DFT results

Crystal; Symmetry; experiment; Functional; Remark; Result
Na₃PaZr₂Se₆; P1̄; -; DFT-r2SCAN; -; "avg. Bader vol. (Na) 9.3 Å3; avg. Bader vol. (Pa) 21.2 Å3; avg. Bader vol. (Zr) 15.5 Å3; avg. Bader vol. (Se) 34.3 Å3"
SrCa4Sn15; P4/mmm; -; DFT-r2SCAN; -; "imaginary part of the dielectric constant due to interband transitions at 0.5 eV 199; imaginary part of the dielectric constant due to interband transitions at 0.75 eV 135; imaginary part of the dielectric constant due to interband transitions at 1 eV 86; imaginary part of the dielectric constant due to interband transitions at 1.25 eV 47; imaginary part of the dielectric constant due to interband transitions at 1.5 eV 39; imaginary part of the dielectric constant due to interband transitions at 2 eV 19"
RhPd₂Al₃; P4/mmm; -; DFT-r2SCAN; -; DOS at EF 0.30 per eV per atom
Mn2Co2NiPtGa2; P-4m2; -; DFT-r2SCAN; -; "wavelength of the reflectance dip 460 nm; reflectance at the dip 43 %"
Y₄MgAl₃; P4/mmm; -; DFT-r2SCAN; -; incompressibility 61 GPa
Ra₃SrS₄; Cmmm; -; r2SCAN+rVV10; -; "mean net atomic charge of Ra from Bader analysis 1.49 e; mean net atomic charge of Sr from Bader analysis 1.56 e; mean net atomic charge of S from Bader analysis -1.50 e"
Ti₂AgZn; P4mm; -; DFT-r2SCAN; -; ρλ figure of merit along the worst transport axis 17.0 ×10⁻¹⁶ Ω m²
CsMgVBr₆; C2; -; r2SCAN+U+rVV10; -; "effective density of states for holes at T = 300 K 4.9e+20 per cm³; splitting between the top valence band and the next same-spin band 0.04 eV; energy separation between the spin-up and spin-down valence-band maxima 0.45 eV"
YScO₂S; P2₁/m; -; DFT-r2SCAN; -; "electron density-of-states effective mass 1.4 m0; effective density of states in the conduction band at 300 K 4.3e+19 per cm³; energy separation to the next conduction band 0.00 eV; mh* 1.1 m0; hole DOS effective mass 2.0 m0; effective density of states for holes at T = 300 K 6.9e+19 per cm³"
PaAt₄; C2/m; -; r2SCAN+rVV10; -; "in-plane me* 19 m0; electron density-of-states effective mass 11 m0; effective density of states in the conduction band at 300 K 9.1e+20 per cm³; spacing of the two lowest conduction bands in the spin channel of the CBM 0.02 eV; mh* 48 m0; in-plane mh* 33 m0"
CsMgRhF₆; Imma; -; DFT-r2SCAN; -; calculated Eg 1.79 eV
AcCuSbH; P3m1; -; DFT-r2SCAN; -; "electric field gradient (EFG) Vzz at antimony nuclei -7.91 ×10²¹ V/m²; Sb-site field-gradient asymmetry parameter 0.00; magnitude of CQ(Sb) 104 MHz; highest Sb NQR frequency 31.2 MHz; electric field gradient (EFG) Vzz at hydrogen nuclei 0.26 ×10²¹ V/m²; H-site field-gradient asymmetry parameter 0.00"
La₅GeS₅; C2/m; -; r2SCAN+rVV10; -; "ε1 at 633 nm 4.2; imaginary part of the relative permittivity at 633 nm 3.8"
Ca2Au7In; P-4m2; -; DFT-r2SCAN; -; avg. Im ε_inter for λ from 800 to 2500 nm 41
Ta₂Pd; Fmmm; -; DFT-r2SCAN; -; "intensity reflection coefficient at 450 nm 56 %; intensity reflection coefficient at 550 nm 61 %; intensity reflection coefficient at 633 nm 61 %; intensity reflection coefficient at 650 nm 62 %"
TlAgF4; Cmmm; -; DFT-r2SCAN; -; "Tl 6s electron count per atom (filled states) 0.7; VBM-referenced center of mass of the occupied Tl 6s partial DOS -6.75 eV; Tl 6p electron count per atom (filled states) 0.5; VBM-referenced center of mass of the occupied Tl 6p partial DOS -4.84 eV; Ag 4d electron count per atom (filled states) 9.9; VBM-referenced center of mass of the occupied Ag 4d partial DOS -0.81 eV"
Zr₂TiNi₃PdAs₄; Pm; -; DFT-r2SCAN; -; "avg. Bader vol. (Zr) 13.5 Å3; avg. Bader vol. (Ti) 10.6 Å3; avg. Bader vol. (Ni) 12.9 Å3; avg. Bader vol. (Pd) 17.8 Å3; avg. Bader vol. (As) 20.5 Å3"
ordered Zr₀.₅Ti₀.₅Fe; Fm3̄m; -; DFT-r2SCAN; -; DOS at EF 0.73 per eV per atom
hexagonal Fe₇C₃; -; Fe7C3 (Pnma): volume 9.31 Å³/atom (diffraction); DFT-r2SCAN; -; cell volume per atom 9.1 Å3/atom
KBaAsO4; Pnma; -; DFT-r2SCAN; -; "K 3p electron count per atom (filled states) 6.0; VBM-referenced center of mass of the occupied K 3p partial DOS -11.58 eV; Ba 5p electron count per atom (filled states) 5.9; VBM-referenced center of mass of the occupied Ba 5p partial DOS -9.95 eV; As 4s electron count per atom (filled states) 0.5; VBM-referenced center of mass of the occupied As 4s partial DOS -7.14 eV"
VZn₂; I4/mmm; -; DFT-r2SCAN; -; "intensity reflection coefficient at 450 nm 55 %; intensity reflection coefficient at 550 nm 56 %; intensity reflection coefficient at 633 nm 55 %; intensity reflection coefficient at 650 nm 56 %"
Rh₄ZnAl₃; I4/mmm; -; DFT-r2SCAN; -; "CIELAB lightness L* 76; CIELAB a* 1; CIELAB yellow-blue coordinate b* 2; CIELAB chroma C* 2"
Sr₄CrMoO₈; C2/m; -; r2SCAN+U shifted to the HSE06 gap; -; "calculated E_onset − Eg 0.60 eV; threshold energy for direct absorption of 10 per micrometer 2.42 eV; coefficient of direct absorption for 589 nm light 0.073 per μm; maximum theoretical PV efficiency for a 0.5-micrometer-thick absorber (direct absorption only) 12.2 %"
Sr₂AgGa₃Sn₄; P4̄m2; -; DFT-r2SCAN; -; "Ag 4d electron count per atom (filled states) 9.8; silver 4d band centre (filled states only, Fermi level at zero) -5.19 eV; Ga 4s electron count per atom (filled states) 1.2; gallium 4s band centre (filled states only, Fermi level at zero) -6.66 eV; Ga 4p electron count per atom (filled states) 2.3; gallium 4p band centre (filled states only, Fermi level at zero) -3.74 eV"
Sr₂IrGa₆; P3̄m1; -; DFT-r2SCAN; -; "mean net atomic charge of Sr from Bader analysis 1.32 e; mean net atomic charge of Ir from Bader analysis -1.37 e; mean net atomic charge of Ga from Bader analysis -0.21 e"
Ca₃NiZn₃; C2/m; -; DFT-r2SCAN; -; "Ni 3d electron count per atom (filled states) 9.2; nickel 3d band centre (filled states only, Fermi level at zero) -1.55 eV; Zn 3d electron count per atom (filled states) 10; zinc 3d band centre (filled states only, Fermi level at zero) -7.31 eV"
AgCuF₅; C2/m; -; r2SCAN+U+rVV10; -; E_form -1.44 eV atom⁻¹
BaYPuO₆; P3̄1c; -; r2SCAN shifted to the HSE06 gap; -; "threshold energy for direct absorption of 1 per micrometer 3.32 eV; calculated E_onset − Eg 0.09 eV; threshold energy for direct absorption of 10 per micrometer 3.67 eV; coefficient of direct absorption for 589 nm light 0.00 per μm; maximum theoretical PV efficiency for a 0.5-micrometer-thick absorber (direct absorption only) 2.1 %"
Sr2Ge2Si; C2/m; -; DFT-r2SCAN; -; "intensity reflection coefficient at 450 nm 42 %; intensity reflection coefficient at 550 nm 39 %; intensity reflection coefficient at 633 nm 39 %; intensity reflection coefficient at 650 nm 39 %"
Mg₆Au₁₀Zn; P3̄1m; -; DFT-r2SCAN; -; calculated Eg 0.00 eV
MgCr2(PO4)2; P-1; -; r2SCAN+U; -; cell volume per atom 11.6 Å3/atom
La₂GeAs; Cmcm; -; r2SCAN+rVV10; metallic, and in good metals electrons carry most of the heat; "B/G 1.77; vl 4.40 km/s; S-wave velocity VS 2.49 km/s; Debye-averaged speed of sound 2.77 km/s; TD 271 K; minimum lattice thermal conductivity 0.56 W/mK"